Within Tersoff (force field), β-gallium nitride (uniaxially strained by -1.5% along [111]) is found to have a cell volume per atom of 11.3 Å³ per atom. As measured, unstrained GaN (P63mc) has a volume of 11.52 Å³/atom (diffraction).

LiLa2CuO2Se2 (space group P-4m2) was studied in r2SCAN, where its cell volume per atom equals 18.4 Å³ per atom.

InAl4Sb5 (space group I-4m2) was studied in LDA, where its cell volume per atom equals 29.4 Å³ per atom.

Pb3SiCl2 (space group C2/m) was studied in LDA, where its cell volume per atom equals 27.7 Å³ per atom.

Within SevenNet-l3i5 (machine-learned potential), Ca6SiGeO2 (space group Fm-3m) is found to have a cell volume per atom of 21.2 Å³ per atom.

YNi2P2 (space group P-3m1) was studied in r2SCAN+rVV10, where its cell volume per atom equals 15.5 Å³ per atom.

Within PBEsol, rock-salt cadmium sulfide is found to have a cell volume per atom of 19.7 Å³ per atom. Experiment gives CdS (F-43m) a volume of 24.81 Å³/atom (diffraction).

Sn8PbSi (space group I-4) was studied in PET-OMAD-S (machine-learned potential), where its cell volume per atom equals 33.6 Å³ per atom.

Within r2SCAN, CaAg2Ga (space group R-3m) is found to have a cell volume per atom of 21.8 Å³ per atom.

Au5Cu (space group P-62m) was studied in r2SCAN, where its cell volume per atom equals 16.7 Å³ per atom.

KH2I (space group Pmmn) was studied in PBEsol, where its cell volume per atom equals 30.9 Å³ per atom.

Within optB88-vdW, chalcopyrite cadmium tin arsenide (space group I-42d) is found to have a cell volume per atom of 29.4 Å³ per atom.

hexagonal gallium phosphide ((11-20) biaxial strain, ε = +1.5%) was studied in GFN1-xTB (tight binding), where its cell volume per atom equals 23.0 Å³ per atom. In experiments on unstrained GaP (F-43m), the volume is 20.24 Å³/atom (diffraction).

Within HISS, SrAuAs (space group P63/mmc) is found to have a cell volume per atom of 24.6 Å³ per atom.

Within PBEsol, Cr4Ni (space group Fmmm) is found to have a cell volume per atom of 11.0 Å³ per atom.

Within SevenNet-0 (machine-learned potential), Mo3Ru4Al (space group Cmmm) is found to have a cell volume per atom of 14.8 Å³ per atom.

Ta2Se (space group P4/nmm) was studied in PET-OMAD-S (machine-learned potential), where its cell volume per atom equals 19.2 Å³ per atom. In experiments on it, the volume is 18.67 Å³/atom (diffraction).

Ga4N2PAs (space group Pm) was studied in r2SCAN, where its cell volume per atom equals 16.1 Å³ per atom.

Within PET-OMat-S (machine-learned potential), Ga3SnCN3 (space group Pm) is found to have a cell volume per atom of 13.0 Å³ per atom.

Within LDA, cubic double perovskite strontium aluminum tantalate is found to have a cell volume per atom of 11.4 Å³ per atom.

magnesium metastannate (space group R32) was studied in PET-OMat-S (machine-learned potential), where its cell volume per atom equals 11.7 Å³ per atom.

orthorhombic SrCuO2 was studied in HSE12s, where its cell volume per atom equals 14.1 Å³ per atom.

Within PET-OMAD-S (machine-learned potential), YScAs2 (space group R-3m) is found to have a cell volume per atom of 21.7 Å³ per atom.

Ti2TaCu (space group P4/mmm) was studied in PET-OMat-S (machine-learned potential), where its cell volume per atom equals 16.1 Å³ per atom.